Bi4GeTe7 [P-3m1], geometry: r2SCAN-rVV10 / r²SCANh / computed band gap: 1.1 eV [experimental value: band gap 0.21 eV (powder, temperature dependence of resistivity in the intrinsic region)]
cesium yttrium mercury selenide CsYHgSe3 [Cmcm] / r²SCANh / computed band gap: 2.4 eV [experimental value: band gap 2.54 eV (single crystal, (001) face, single-crystal optical absorption)]
bixbyite-type thulium(III) sulfide / BEEF-vdW (remark: 4f levels left out) / computed band gap: 2.5 eV [experimental value: Tm2S3 (cubic): band gap 2.43 eV]
gallium tin sulfide Ga4SnS7 [Pc] / r²SCAN, corrected for spin-orbit coupling / computed band gap: 2.7 eV [experimental value: band gap 3.1 eV]
CaSnSiO5 [C2/c] / HSE06+D3 / computed band gap: 5.5 eV
thallium arsenic selenide (Tl3AsSe3) [R3m], geometry: r2SCAN-rVV10 / B3LYP (remark: it relaxed far from the starting structure) / computed band gap: 1.5 eV [experimental value: band gap 1.3 eV]
β-gallium(III) selenide [Cc], at the r²SCAN equilibrium geometry / G0W0@r²SCAN / computed band gap: 2.5 eV [experimental value: band gap 1.96 eV (β, 300 K, indirect, electroabsorption)]
NaCl-type strontium oxide, at the r²SCAN equilibrium geometry / G0W0@HSE06 / computed band gap: 6.1 eV [experimental value: band gap 6.0 eV]
lead germanate (Pb5Ge3O11) [P3] / HSEsol / computed band gap: 3.5 eV [experimental value: band gap 3.2 eV (single crystal, approximate)]
cubic perovskite CsCaCl3 [Pm-3m] / HSEsol / computed band gap: 6.7 eV
Ba3Dy2P4S16 [Pbcn], at the r²SCAN equilibrium geometry / G0W0@r²SCAN (remark: 4f levels left out) / computed band gap: 4.1 eV
ilmenite-type nickel titanate / AM05 / computed band gap: 0.8 eV
zircon-type yttrium arsenate [I41/amd] / HSE06+D3 / computed band gap: 6.3 eV
alpha-zinc phosphide, at the r²SCAN equilibrium geometry / r²SCANh / computed band gap: 1.2 eV [experimental value: band gap 1.5 eV (tetragonal, direct)]
γ-Si3N4 [Fd-3m], on the r2SCAN structure / G0W0@PBE / computed band gap: 5.2 eV [experimental value: band gap 5.05 eV (γ, spinel)]
K2Ce(PO4)2 [I41/amd] / HSEsol / computed band gap: 3.4 eV [experimental value: K2Ce(PO4)2 (P21/c): band gap 2.46 eV (optical absorption)]
1T-zirconium diselenide [P-3m1] / DFT-HSE06 / computed band gap: 1.1 eV [experimental value: band gap 1.18 eV]
manganese tantalum oxide Mn3Ta2O8 [I41/a] / HSE06+D3 (remark: D3 may have made this false) / computed band gap: 3.8 eV
magnesium oxide (MgO), at the r²SCAN equilibrium geometry / G0W0@HSE06 / computed band gap: 8.5 eV [experimental value: band gap 7.8 eV (direct)]
Tl2CdSnSe4 [I-42m], on the r2SCAN+rVV10 structure / HISS / computed band gap: 1.2 eV [experimental value: band gap 1.32 eV (300 K, optical absorption)]
thallium tantalum sulfide TlTaS3 [Pnma], at the r²SCAN equilibrium geometry / DD-RSH-CAM with spin-orbit coupling / computed band gap: 1.2 eV [experimental value: band gap 0.78 eV (chain structure of edge-sharing double octahedra, powder, optical measurement)]
wurtz-stannite Cu2CdSiS4, at the r²SCAN equilibrium geometry / r²SCAN with spin-orbit coupling / computed band gap: 1.4 eV [experimental value: band gap 2.45 eV (wurtz-stannite, 300 K, indirect)]
wurtzite copper hydride / PBE0 / computed band gap: 2.2 eV
niobium pentabromide (NbBr5) [P-1] / r²SCAN0 / computed band gap: 3.5 eV [experimental value: NbBr5 (phase not stated): band gap 2.0 eV]
1T-platinum disulfide / PBE0 (remark: it relaxed far from the starting structure) / computed band gap: 3.0 eV [experimental value: band gap 0.95 eV (layer-type structure)]
α-tin monoxide / rev-vdW-DF2 / computed band gap: 0.3 eV [experimental value: band gap 0.7 eV (indirect, approximate)]
Sm4GaSbS9 [Aea2], at the r²SCAN equilibrium geometry / LAK (remark: 4f levels left out) / computed band gap: 2.8 eV [experimental value: optical gap 2.23 eV (orthorhombic)]
infinite-layer LaNiO2 / revTPSS / computed band gap: 0.0 eV
antifluorite potassium selenide, geometry: r2SCAN-rVV10 / HSE06 with spin-orbit coupling / computed band gap: 3.0 eV
Th3P4-type zirconium(IV) nitride / HSEsol / computed band gap: 1.5 eV [experimental value: band gap 1.6 eV (cubic Th3P4 type, direct; spectroscopy combined with theory, soft X-ray spectroscopy)]
hexagonal sodium antimonide [P63/mmc], geometry: r2SCAN-rVV10 / G0W0@r²SCAN, plus r²SCAN's shift by spin-orbit coupling / computed band gap: 1.3 eV [experimental value: band gap 1.1 eV (hexagonal, Na3As type, n-type)]
YLF (YLF) / HSEsol / computed band gap: 10.3 eV [experimental value: band gap 10.0 eV (scheelite)]